CaCd2Ag2 (I4/mmm)
functional: r2SCAN
density of states within about 0.2 eV of the Fermi level: 0.434 states/eV per atom
Drude plasma energy (mean over directions): 6.400 eV
Drude plasma energy (in the basal plane): 6.178 eV
Drude plasma energy (along c): 6.823 eV
resistivity times mean free path, ρλ (mean over directions): 11.33 10⁻¹⁶ Ω m²
resistivity times mean free path, ρλ (in the basal plane): 11.94 10⁻¹⁶ Ω m²

TiSiS4 (I41/amd)
functional: TASK
hole mass (harmonic mean over directions): 0.976 m_e

YScAu4 (C2/m)
functional: HSE06
volume: 19.6 Å³ per atom

HfRhAu2 (P4/mmm)
functional: optB88-vdW
lowest optical phonon at the zone centre (negative if imaginary): 72.28 cm⁻¹

B5N3P2 (Cm)
functional: LDA
calculated band gap: 0.00 eV

B1 AgCl
functional: PBEsol
mean electron mass: 0.25 electron masses
measured: electron mass 0.431 m_e (polaron mass, cyclotron resonance)

10H-ZnS, (11-20) in-plane biaxial strain of -0.75%
functional: PBEsol
energy relative to the unstrained cell: 0.932 meV/atom
mean in-plane stress, positive in tension: -1.030 GPa

YZrZn2 (Fm-3m)
functional: TM
energy of formation: -0.24 eV per atom

CsSc2F7 (Cmmm)
functional: optB88-vdW
mean electron mass: 2.55 electron masses

FrK2F3 (P-3m1), [0001] axis strained by +2.4%, remaining dimensions unchanged
functional: r2SCAN
calculated band gap: 5.95 eV

Mn2N (P63/mmc), at 6 GPa
functional: LDA
calculated band gap: 0.00 eV

CsKPH (P3m1)
functional: MACE-MPA-0 (machine-learned potential)
remark: without LO-TO splitting
top optical phonon: 2097 cm⁻¹

CdB2O4 (Cccm), +0.8% axial strain in the [100] direction
functional: r2SCAN
static permittivity: 10.2

Hf2GeS4Se2 (Cm), -1% axial strain in the [010] direction
functional: HSE06+D3(BJ)
lowest optical phonon at the zone centre (negative if imaginary): 56.00 cm⁻¹

AgCaAsS4 (I-4)
functional: r2SCAN
remark: without LO-TO splitting
top optical phonon: 401 cm⁻¹

AuCN (P6mm)
functional: mTASK
calculated smallest direct gap: 3.269 eV

Zr3C2 (R-3m)
functional: PBEsol+SOC
remark: doubtful: it includes the strain energy of another functional's geometry
energy of formation: -0.79 eV per atom

SbRuO3 (R3c), on the lattice of SbCrO3
functional: HSE06
calculated band gap: 0.00 eV

CoGaGe (F-43m)
functional: PBEsol
density of states within about 0.2 eV of the Fermi level: 0.642 states/eV per atom
mean Fermi velocity: 5.948 10⁵ m/s
shear modulus (Hill average): 44.92 GPa
Young's modulus (Hill average): 121.7 GPa
elastic constant C11: 190.9 GPa
elastic constant C12: 114.0 GPa

Sc4As3Se (Cmmm)
functional: OFR2
energy of formation: -1.61 eV per atom

ZnSbP (I212121), with the lattice vectors of ZnAsP
functional: AM05
density of states within about 0.2 eV of the Fermi level: 0.012 states/eV per atom

ZnCN2 (I-42d)
functional: GAM
mean electronic relative permittivity: 3.446
long-wavelength refractive index (mean over directions): 1.856
birefringence (extraordinary less ordinary index): 0.459

r-BN (R3m), -1% uniaxial strain along [11-20]
functional: GFN1-xTB (tight binding)
calculated smallest direct gap: 4.053 eV
measured: BN (hexagonal layered, P63/mmc): smallest direct gap 6.36 eV (film, 300 K, photocurrent excitation spectroscopy)

CrB-type CaSi, [100] axis strained by -3%, remaining dimensions unchanged
functional: SevenNet-0 (machine-learned potential)
energy relative to the unstrained cell: 5.615 meV/atom
uniaxial stress, positive in tension: -2.513 GPa